{"formula": "Cs4SnPb3Br12", "sg": "Im-3m, cubic", "xc": "LAK", "volume [Å³/atom]": 42.2}
{"formula": "ScGeSbTe4", "sg": "R3m, rhombohedral", "case": "-2% biaxial strain parallel to (0001)", "xc": "rVV10", "volume [Å³/atom]": 30.8}
{"formula": "VTiCN", "sg": "P4/mmm, tetragonal", "case": "[001] axis strained uniaxially by -2%", "xc": "PET-OMAD-S (machine-learned potential)", "volume [Å³/atom]": 9.0}
{"formula": "La2ScTiO6", "sg": "P4/mmm, tetragonal", "case": "8 GPa", "xc": "CHGNet 0.3.0 (machine-learned potential)", "volume [Å³/atom]": 12.5}
{"formula": "ordered Ga0.25Al0.75P0.5Sb0.5", "sg": "P-4m2, tetragonal", "case": "+2% biaxial strain parallel to (001)", "xc": "PBE", "volume [Å³/atom]": 25.6}
{"formula": "CsSnBr2I", "sg": "Amm2, orthorhombic", "xc": "PBEsol", "volume [Å³/atom]": 40.7}
{"formula": "1:2 ordered perovskite barium magnesium niobate", "case": "10 GPa", "xc": "r2SCAN", "volume [Å³/atom]": 12.9, "expt.": "Ba3MgNb2O9 (P-3m1) at ambient pressure: volume 13.64 Å³/atom (diffraction)"}
{"formula": "cubic lead zirconate", "sg": "Pm-3m, cubic", "xc": "SevenNet-l3i5 (machine-learned potential)", "volume [Å³/atom]": 14.9, "expt.": "PbZrO3 (Pbam): volume 14.25 Å³/atom (300 K, diffraction)"}
{"formula": "RuNi3Si8", "sg": "C2/m", "case": "at 4.5 GPa", "xc": "GFN1-xTB (tight binding)", "volume [Å³/atom]": 14.6}
{"formula": "CaSn3Se2S2", "sg": "P4/mmm", "case": "+1% biaxial strain in the (001) plane", "xc": "PET-OMAD-S (machine-learned potential)", "volume [Å³/atom]": 25.3}
{"formula": "NiAsSe", "sg": "P2_13, cubic", "case": "8 GPa", "xc": "SevenNet-l3i5 (machine-learned potential)", "volume [Å³/atom]": 15.7, "expt.": "NiAsSe (P213) at ambient pressure: volume 16.66 Å³/atom (diffraction)"}
{"formula": "Sc5Si3", "sg": "P63/mcm", "xc": "PET-OMat-S (machine-learned potential)", "volume [Å³/atom]": 19.6}
{"formula": "Ba2PbSnCl8", "sg": "P4mm, tetragonal", "xc": "PBE+D3(BJ)", "volume [Å³/atom]": 28.5}
{"formula": "SiTeI2", "sg": "C2/m, monoclinic", "xc": "rev-vdW-DF2", "remark": "doubtful", "volume [Å³/atom]": 33.7}
{"formula": "In2AuSb3", "sg": "Imm2", "xc": "PBE+D3", "volume [Å³/atom]": 33.4}
{"formula": "cubic Laves phase CaAl2", "case": "1 GPa", "xc": "CHGNet 0.3.0 (machine-learned potential)", "volume [Å³/atom]": 21.0, "expt.": "CaAl2 (Fd-3m) at ambient pressure: volume 21.49 Å³/atom (diffraction)"}
{"formula": "Ni3Ru2Al3", "sg": "Pmm2, orthorhombic", "xc": "revTPSS", "volume [Å³/atom]": 12.3}
{"formula": "Tl2ZnCl4 (thallium tetrachlorozincate)", "sg": "P2_1, monoclinic", "xc": "LDA", "remark": "doubtful: it relaxed to a cell whose proportions differ from the given one's by over 8%", "volume [Å³/atom]": 25.7}
{"formula": "MgHfTiO5", "sg": "Amm2, orthorhombic", "case": "[001] axis strained uniaxially by -3.6%", "xc": "SevenNet-0 (machine-learned potential)", "volume [Å³/atom]": 12.4}
{"formula": "Hf4WSi5", "sg": "R-3m, rhombohedral", "case": "6 GPa", "xc": "PW91", "volume [Å³/atom]": 17.8}
{"formula": "ordered Hf0.25Ti0.75O2", "sg": "C2/m, monoclinic", "case": "-2% biaxial strain parallel to (100)", "xc": "PBEsol", "volume [Å³/atom]": 10.7}
{"formula": "ordered SnS0.5Te0.5", "sg": "Cm, monoclinic", "xc": "MACE-MPA-0 (machine-learned potential)", "volume [Å³/atom]": 28.8}
{"formula": "HfZrO4", "sg": "Cmmm", "xc": "PW91", "volume [Å³/atom]": 12.9}
{"formula": "rock-salt AlAs", "sg": "Fm-3m", "xc": "GFN1-xTB (tight binding)", "volume [Å³/atom]": 16.6, "expt.": "AlAs (F-43m): volume 22.67 Å³/atom (diffraction)"}
{"formula": "YTaO4 (yttrium tantalate)", "sg": "P-4m2, tetragonal", "xc": "PBEsol", "volume [Å³/atom]": 11.2, "expt.": "YTaO4 (P2/c): volume 12.21 Å³/atom (diffraction)"}
{"formula": "AuCrSe2", "sg": "P-3m1", "xc": "PET-OMat-S (machine-learned potential)", "volume [Å³/atom]": 20.0}
{"formula": "MoReS3Se", "sg": "P3m1, trigonal", "case": "[1-100] axis strained uniaxially by +1.5%", "xc": "PBE+D3(BJ)", "volume [Å³/atom]": 17.7}
{"formula": "ScV2N2I", "sg": "P-6m2, hexagonal", "xc": "PET-OMat-S (machine-learned potential)", "volume [Å³/atom]": 14.2}
{"formula": "BaPbSn2O6", "sg": "Pmm2, orthorhombic", "case": "-1% biaxial strain parallel to (100)", "xc": "SevenNet-0 (machine-learned potential)", "volume [Å³/atom]": 14.3}
{"formula": "Pt2AuAg", "sg": "P2/m, monoclinic", "case": "-1.5% biaxial strain parallel to (001)", "xc": "PBEsol", "volume [Å³/atom]": 15.5}
{"formula": "ordered Ba0.5Sr0.5TiO3", "sg": "Fm-3m, cubic", "xc": "PBEsol", "volume [Å³/atom]": 12.2}
{"formula": "AlB3N4", "sg": "Imm2, orthorhombic", "case": "2 GPa", "xc": "GFN1-xTB (tight binding)", "volume [Å³/atom]": 10.2}